First-principles data

Calculations on LiLaGe2 (space group #62) with r2SCAN yield a cell length a of 7.892 Å, a b-axis lattice constant of 4.014 Å and a c-axis length of 10.92 Å. Experiment gives LiLaGe2 (Pnma) a = 7.84 Å (single crystal, 200 K, single-crystal X-ray diffraction, on the paper's own axes).
With vdW-DF-cx, we obtain for Sc4AsSe4(110) (space group #87) (6.0 Å film) a vacuum work function of 3.7 eV.
With r2SCAN, we obtain for Pd substituting for Ge (site 1 of 2) in Ge (space group P43212) (1 in 48) a cell length a of 5.954 Å, a c-axis length of 7.083 Å, an average nearest-neighbor distance at the 4-coordinate dopant site of 2.453 Å and a volume change per atom of 0.091 %.
With AM05, we obtain for PdNi2Sn4(10-11) (space group #166) (10.6 Å film) an electronic density of states near the Fermi level (within about 0.2 eV) of 0.486 states/eV per atom.
Calculations on Na5HCl4 (space group #166) with HSEsol yield a calculated energy band gap of 4.7 eV.
Calculations on ordered Cs0.5Rb0.5Sn2Br5 (space group #97) with PBEsol yield a directionally averaged hole effective mass (harmonic mean) of 1.483 m_0 and a mixing enthalpy with respect to I4/mcm RbSn2Br5 and I4/mcm CsSn2Br5 of 0.620 meV atom⁻¹.
Calculations on Co2CuAl2 (space group Fmmm) with PBEsol yield an electronic density of states near the Fermi level (within about 0.4 eV) of 0.743 states/eV per atom, a spin polarization P close to the Fermi level of -51.29 % and a largest on-site spin moment of 1.186 μ_B.
With PET-MAD-S 1.6 (machine-learned potential), we obtain for Sr2Mg6Sn3 (space group P-62m) a compression modulus of 34 GPa.
Calculations on a neutral vacant rubidium site (Va_{Rb}) in Rb2GeCl4Br2 (space group #139) (36-atom cell, from the pure elements) with r²SCAN+D3(BJ)-ATM (remark: doubtful: it includes the strain energy of another functional's geometry) yield a formation enthalpy of 5.7 eV.
Calculations on neutral interstitial boron (B_{i}) in Zr3NiAuCuAl3 (space group #143) (27-atom cell, from the pure elements) with HSE06 (remark: doubtful: it includes the strain energy of another functional's geometry) yield a formation enthalpy of 0.7 eV.
Calculations on a neutral vacant calcium site (Va_{Ca}) in CaSnBr4 (space group #12) (36-atom cell) with r²SCAN0 yield a calculated gap between the highest occupied and lowest unoccupied levels of 1.937 eV.
Calculations on a sulfur-on-selenium substitution (S_{Se}) in CsCuZnSe2 (space group #67) (25% S) with PBEsol yield a calculated largest energy gap near the Fermi level of 1.902 eV and a calculated gap between the highest occupied and lowest unoccupied levels of 1.902 eV.
With vdW-DF-cx, we obtain for a neutral V interstitial in Rb2VCl5Br (space group I4mm) (36-atom cell, from the pure elements) (remark: doubtful: it includes the strain energy of another functional's geometry) a formation enthalpy of -1.0 eV.
Calculations on a neutral vacant oxygen site (Va_{O}) in double perovskite Ba2ZnWO6 (30-atom cell, from the pure elements) with PBEsol yield a formation enthalpy of 5.5 eV.
With HSEsol, we obtain for a lithium-on-zinc substitution (Li_{Zn}) in FeZn2Al6 (space group #157) (1 in 12) an electronic density of states near the Fermi level (within about 0.4 eV) of 0.310 states/eV per atom.
Calculations on O1-NiO2 (space group #164) with HSE06+D3 yield a calculated largest energy gap near the Fermi level of 2.686 eV and a calculated gap between the highest occupied and lowest unoccupied levels of 2.686 eV.
With revTPSS, we obtain for SrBe2N2 (space group I4/mcm) (remark: doubtful: it includes the strain energy of another functional's geometry) a ΔEf of -1.1 eV atom⁻¹.
Calculations on a neutral Se-on-S antisite in ZnIn2SSe3 (space group P1) (35-atom cell, from the pure elements) with r²SCAN+rVV10 yield a formation enthalpy of 0.2 eV.
With HSEsol, we obtain for a (11-20) film of ScCuO2 (about 10 Å thick, with In for the outermost Sc) an electron affinity χ of 3.1 eV.
With rev-vdW-DF2, we obtain for a sheet of NbTi2SnS8 (space group #5) (2 layers) a vacuum work function of 6.0 eV.
With HSE06, we obtain for MgScHfFe(110) (space group #99) (6.5 Å film) a vacuum work function of 3.8 eV.
With HSEsol, we obtain for IrIn2(101) (space group #140) (12.8 Å film) (remark: doubtful: it includes the strain energy of another functional's geometry) a surface energy of 1.1 J/m2.
Calculations on a (110) film of Ti5In4 (about 7 Å thick, with Sn for the outermost In) with HSE06 yield a calculated energy band gap of 0.0 eV.
Calculations on BaAlSnH(11-20) (space group #156) (11.4 Å film) with HSE06 yield a calculated minimum direct energy gap of 1.018 eV.